DFT results

## MnCrNb₂ (Fm3̄m, cubic)
PBEsol results
cell volume per atom: 14 Å³ per atom

## W3TaGeSi7 (P4mm)
PBEsol results
cell volume per atom: 14 Å³ per atom

## CaSn2 (P-3m1), +4.5% uniaxial strain along [11-20]
PET-OMat-S (machine-learned potential) results
cell volume per atom: 31 Å³ per atom

## Ge2Si (P3m1)
MS0 results
cell volume per atom: 22 Å³ per atom

## RhBi₂ (C2/m, monoclinic)
HSEsol results
cell volume per atom: 24 Å³ per atom
observed: RhBi2 (P21/c): volume = 24.14 Å³/atom (diffraction)

## AlGa₃Zn₂O₈ (R3̄m, rhombohedral)
SevenNet-0 (machine-learned potential) results
cell volume per atom: 11 Å³ per atom

## Pb4S3Se (P4/mmm)
PET-OMat-S (machine-learned potential) results
cell volume per atom: 28 Å³ per atom

## Nb5Si (Cmmm)
PBEsol results
cell volume per atom: 17 Å³ per atom